[DFT-LDA] ZrTiSi2 (Pmn21), (100) surface, 3.7 Å film (remark: doubtful: it includes the strain energy of another functional's geometry): surface energy σ = 2.23 J/m^2
[PBE+D3] ordered Ge₀.₅Si₂.₅N₄ (I-4): calculated maximum bandgap in the neighbourhood of the Fermi energy = 3.572 eV, calculated electronic gap between occupied and empty levels = 3.572 eV
[DFT (PBEsol)] Hf₄S₄SeTe₃, freestanding sheet: mean nearest-neighbor separation = 2.618 Å, thickness between the outermost atoms = 3.253 Å, cell length a = 7.413 Å, average distance between Se and its 3 nearest neighbours = 2.658 Å, average distance between Te and its 3 nearest neighbours = 2.880 Å
[revPBE] Ba₂O₆TiZr (P4mm): calculated maximum bandgap in the neighbourhood of the Fermi energy = 2.416 eV, calculated electronic gap between occupied and empty levels = 2.416 eV; vs measured: Ba2O6TiZr (alloy, Pm-3m): band gap 3.3 eV (diffuse reflectance)
[DFT (PBE)] (11-20)-oriented AuBiCuSn surface (P3m1), d_slab = 8.9 Å: mean nearest-neighbor separation = 2.700 Å, slab thickness between the outermost nuclei = 6.838 Å, shortest interatomic distance = 2.651 Å
[PBE0] ordered Sc₀.₆Al₀.₄N (C2/m): calculated maximum bandgap in the neighbourhood of the Fermi energy = 2.274 eV, calculated electronic gap between occupied and empty levels = 2.274 eV
[PET-OMAD-S (machine-learned potential)] (11-20)-oriented In₂NP surface (R3m), d_slab = 3.8 Å: surface energy σ = 0.53 J/m^2
[DFT (PBEsol)] (110)-oriented TiV₂W surface (Fm-3m), d_slab = 8.7 Å: workfunction = 4.72 eV
[DFT-LDA] As₂In₃Sb (P3m1), neutral As vacancy (site 1 of 4), 36-atom host supercell, chemical potentials taken from the elemental phases (remark: doubtful: it includes the strain energy of another functional's geometry): energy of formation = 2.61 eV
[DFT (PBEsol)] Ti4C3N (R-3m), (11-20) surface, 6.0 Å film: surface energy σ = 3.71 J/m^2
[DFT (r2SCAN)] In2GaAs2Sc3N8 (Pm): average distance between Ga and its 4 nearest neighbours = 2.030 Å, average distance between As and its 4 nearest neighbours = 2.179 Å
[HSE06@PBE] InGaS2 (R3m), sheet, 2 layers (remark: doubtful): IP = 6.79 eV
[DFT (r2SCAN)] Ni2Zn2SbAs (P4mm): mean density of states in a window of roughly ±0.4 eV centred on E_F = 0.372 states/eV per atom
[DFT (PBEsol)] O₄RuTi (Cmmm): mean density of states in a window of roughly ±0.2 eV centred on E_F = 0.561 states/eV per atom, degree of spin polarisation around E_F = -36.36 %, largest local magnetic moment (spin contribution) = 0.612 μB
[r²SCAN+D3(BJ)] ordered MoS₁.₅Se₀.₅ (Pm), freestanding sheet, layer count 4: mean nearest-neighbor separation = 2.419 Å, thickness between the outermost atoms = 22.16 Å, average spacing between neighboring layers = 6.299 Å
[DFT (PBE)] Al₂AsGa₂Sb₃ (Fmm2): volume = 28.4 Å^3/atom
[PBE+D3] InGaSeTe (P3m1), sheet, 3 layers: calculated electronic band gap = 0.56 eV
[spline MEAM (force field)] (110)-oriented body-centered cubic Mo surface, d_slab = 11.0 Å: surface energy σ = 2.62 J/m^2; vs measured: Mo (Im-3m): mean surface energy 1.96 J/m² (solid-vapor, at the melting point)
[MACE-MPA-0 (machine-learned potential)] Co₂NiSi₂V (P2₁/m): volume = 11.5 Å^3/atom
[revPBE] MgSiO3 (C2/m): electron effective mass m* = 0.38 mₑ
[DFT (r2SCAN)] MgIn2S4 (I41/amd): calculated maximum bandgap in the neighbourhood of the Fermi energy = 2.203 eV, calculated electronic gap between occupied and empty levels = 2.203 eV
[vdW-DF-C09] (10-10)-oriented hcp Ir surface (P6₃/mmc), d_slab = 11.8 Å: mean density of states in a window of roughly ±0.2 eV centred on E_F = 1.367 states/eV per atom
[PBE+D3(BJ)] S₆Sn₂V (C2/m), freestanding sheet, 1 ML: workfunction = 6.00 eV
[DFT-LDA] (11-20)-oriented PbS₂Sn surface (R-3m), d_slab = 8.4 Å (remark: doubtful: it includes the strain energy of another functional's geometry): surface energy σ = 0.39 J/m^2
[DFT (PBE)] CrGeTe₃, vanadium substituting for Cr in a sheet, x_V = 25%: conduction band minimum below the vacuum level = 4.92 eV
[HSE06@PBE] hexagonal LiO (P63/mmc), (11-20) surface, 7.9 Å film: calculated electronic band gap = 4.02 eV; vs measured: bulk LiO (P63/mmc): optical gap 3.0 eV (powder, 295 K, UV/Vis diffuse reflectance)
[DFT (r2SCAN)] NS₃Tl₃ (R3m): electron effective mass m* = 0.62 mₑ
[DFT (PBE)] GaLiS₂ (R3m): volume = 20.6 Å^3/atom; vs measured: GaLiS2 (Pna21): volume 19.90 Å³/atom (diffraction)
[DFT (PBE)] CsI₃ (Pnma), Te substituting for I (4-fold site), x_Te = 8.33%: net spin magnetic moment per cell = 1 μB, largest local magnetic moment (spin contribution) = 0.175 μB
[DFT (PBEsol)] C₄MoSi₃ (P3m1): cell length a = 3.088 Å, unit-cell parameter c = 10.58 Å
[DFT (PBEsol)] C₃Hf₄N (Pm-3m), neutral Hf vacancy (next to 4 C and 2 N), 32-atom host supercell, chemical potentials taken from the elemental phases: energy of formation = 7.19 eV
[PBE+D3(BJ)] Bi₂GeI₂ (R-3m), freestanding sheet, layer count 2: cleaving energy = 0.27 J/m^2